Computed values

* ScNiB4 (I4/mmm): DFT-r2SCAN volume 9 Å³/atom [experimental value: ScNiB4 (Pbam): volume = 8.84 Å³/atom (diffraction)]
* Ba3CrN4 (Pnma): DFT-r2SCAN electrons per atom (filled shells, Ba 5p) 5.9, band centre from the valence band top (filled shells, Ba 5p) -12.24 eV, electrons per atom (filled shells, Cr 3d) 4.4, band centre from the valence band top (filled shells, Cr 3d) -3.02 eV, electrons per atom (filled shells, N 2p) 4.3, band centre from the valence band top (filled shells, N 2p) -1.80 eV